[HSE] chalcopyrite CuBSe2 (#122): calculated Eg (direct) = 2.39 eV, calculated SOC-corrected band gap = 2.35 eV
[HSE] PdRuCa2H6 (#225): calculated Eg (direct) = 1.99 eV
[HSE] Gd2S3-type yttrium oxide: calculated Eg (direct) = 4.27 eV; vs measured: Y2O3 (Ia-3): band gap 5.6 eV (approximate value)
[HSE] MgI2 (magnesium iodide) (#136): calculated Eg (direct) = 3.17 eV, calculated SOC-corrected band gap = 3.06 eV, calculated density = 4.36 g/cm^3, formation energy with respect to competing phases = 81 meV atom⁻¹; vs measured: MgI2 (P-3m1): density 4.43 g/cm³ (298 K)
[HSE] NbHoO3 (#46) (remark: 4f levels left out): calculated Eg (direct) = 2.23 eV
[HSE] In2P2O7 (#14): calculated Eg (direct) = 4.79 eV
[HSEsol] ScAu2TlCl6 (#12): calculated Eg (direct) = 4.36 eV, calculated SOC-corrected band gap = 4.05 eV, calculated density = 4.45 g/cm^3, formation energy with respect to competing phases = 77 meV atom⁻¹
[HSE] Pt4Ge3Sb2Te3 (#146): calculated Eg (direct) = 0.62 eV
[HSE] InNaS2 (#166): calculated Eg (direct) = 3.05 eV, calculated density = 4.00 g/cm^3, formation energy with respect to competing phases = -58 meV atom⁻¹
[HSE] NaGeVO5 (#14): calculated Eg (direct) = 3.62 eV, calculated SOC-corrected band gap = 3.62 eV
[HSE] Sn2PbO6 (#60): calculated Eg (direct) = 1.85 eV, calculated SOC-corrected band gap = 1.87 eV
[HSE] delafossite copper indium oxide (#166): calculated Eg (direct) = 2.68 eV, calculated SOC-corrected band gap = 1.72 eV
[HSEsol] Ga2MgSiAs4 (#121): calculated Eg (direct) = 1.57 eV, calculated SOC-corrected band gap = 1.49 eV, calculated density = 4.50 g/cm^3, formation energy with respect to competing phases = 16 meV atom⁻¹
[HSE] Ga24Zn7O4N26 (#44): calculated Eg (direct) = 2.28 eV
[HSE] Mg6As3P (P-3m1): calculated Eg (direct) = 1.79 eV
[HSE] Ca2AgO3 (Aem2): calculated Eg (direct) = 1.04 eV, calculated SOC-corrected band gap = 1.00 eV
[HSE] Cs2Cd3Te4 (Ibam): calculated Eg (direct) = 2.49 eV, calculated SOC-corrected band gap = 2.23 eV; vs measured: band gap 2.45 eV (direct)
[HSE] beta-BiI (C2/m): calculated Eg (direct) = 1.19 eV; vs measured: band gap 0.09 eV (ARPES)
[HSE] chalcopyrite zinc tin nitride: calculated Eg (direct) = 1.19 eV
[r2SCAN+rVV10] HgTiO3 (R3c): calculated Eg (direct) = 1.84 eV
[HSE] HfTiO4 (P-1): calculated Eg (direct) = 5.06 eV, calculated SOC-corrected band gap = 4.93 eV; vs measured: HfTiO4 (orthorhombic, Pbcn): optical gap 3.42 eV (film, annealed, indirect allowed transition, XPS Hf:Ti 0.38:0.62, optical absorption)
[HSE] Sn3SeS2 (#62): calculated Eg (direct) = 1.34 eV
[HSE] GeF2 (germanium difluoride) (#19): calculated Eg (direct) = 5.56 eV
[HSE] ZrSnSi2Se6 (P312): calculated Eg (direct) = 1.64 eV
[r2SCANh] WCuCa2O6 (#2): calculated Eg (direct) = 2.81 eV, calculated density = 6.06 g/cm^3, formation energy with respect to competing phases = 32 meV atom⁻¹
[r²SCAN] BeSiP2 (#115): calculated Eg (direct) = 1.27 eV
[HSE] CdZnTeSe (R3m): calculated Eg (direct) = 1.65 eV
[HSE] Bi2Sn2Mg7 (#166): calculated Eg (direct) = 0.57 eV
[HSEsol] LaCa3Sb3 (#198): calculated Eg (direct) = 1.24 eV, calculated SOC-corrected band gap = 0.97 eV, calculated density = 4.86 g/cm^3, formation energy with respect to competing phases = -17 meV atom⁻¹
[HSE] Cr2Al3Y3O12 (#230): calculated Eg (direct) = 5.02 eV
[HSE] Ga3Zn7Cs4Sb13 (#161): calculated Eg (direct) = 0.69 eV
[HSE] RhLaC2 (#76): calculated Eg (direct) = 0.43 eV